Computed values

LaCuGa$_{3}$ [I4mm], +2% uniaxial strain along [110] by TPSS => near-Fermi-level density of states (DOS, window half-width ≈ 0.2 eV) 0.345 states/eV per atom
GdCoPbSi$_{2}$ [Aem2] by PBEsol+DMFT => largest local d moment surviving at long times in the paramagnet 0.090 μB, max. d-shell μ$_{inst}$ 1.331 μB, effective mass enhancement 1.118
Pt$_{7}$Sn [Fm-3m] by HSE (remark: doubtful: it includes the strain energy of another functional's geometry) => heat of formation -0.27 eV per atom
BaPtO3 [P6322] by r²SCAN (remark: doubtful) => effective mass of electrons 1.79 m0
PtIr$_{2}$Si$_{2}$ [P-3m1] by RPA@r2SCAN (remark: doubtful: it includes the strain energy of another functional's geometry) => heat of formation -0.51 eV per atom
Ru$_{4}$PtGa$_{5}$ [P4/mmm] by GGA-PBEsol => near-Fermi-level density of states (DOS, window half-width ≈ 0.2 eV) 0.697 states/eV per atom, Voigt–Reuss–Hill shear modulus 82.23 GPa, aggregate Young's modulus Y (VRH) 219.4 GPa, C$_{11}$ 300.6 GPa, C$_{12}$ 191.6 GPa, C$_{13}$ 169.3 GPa
C$_{5}$H$_{10}$N$_{2}$S$_{2}$ [C2/c] by HSE06+D3 => lattice parameter a 10.44 Å, lattice constant b 8.804 Å, unit-cell parameter c 7.549 Å, mass density 1.556 g cm⁻³, mean nearest-neighbour distance 1.205 Å, conventional unit cell angle β 93.85 degrees [measured: a = 10.321, b = 8.881, c = 7.556 Å (120 K, X-ray diffraction, on the paper's own axes)]
CmO$_{2}$ [Fm-3m], -1% biaxial strain in the (111) plane by HSE => net spin moment 2.00 Bohr magnetons per atom
Nb$_{4}$CoPt$_{3}$Al$_{4}$ [Pm], -2.4% uniaxial strain along [010] by PET-OMAD-S (machine-learned potential) => average volume per atom 15.2 Å3/atom
MgCd$_{2}$Sc$_{6}$Al$_{3}$ [C2/m] by GGA-PBEsol => average volume per atom 20.2 Å3/atom
K4HgP2 [R-3m] by vdW-DF-cx => heat of formation -0.49 eV per atom
MgV$_{5}$O$_{12}$ [C2], +2% uniaxial strain along [100], other dimensions held by r²SCAN => net spin moment 0.17 Bohr magnetons per atom
HfTi$_{2}$Mo$_{2}$N$_{5}$ [R-3m] by GGA-PBEsol => near-Fermi-level density of states (DOS, window half-width ≈ 0.2 eV) 0.531 states/eV per atom
C$_{10}$H$_{8}$BrP$_{3}$O$_{2}$ [P2$_{1}$/m] by rVV10 => heat of formation -0.18 eV per atom
ZrCo$_{2}$Zn [Fm-3m] by GGA-PBEsol => calculated energy gap 0.00 eV
LiHfPd$_{2}$ [Fm-3m], on the lattice of MgHfPd2 by r²SCAN => bulk modulus B 95 GPa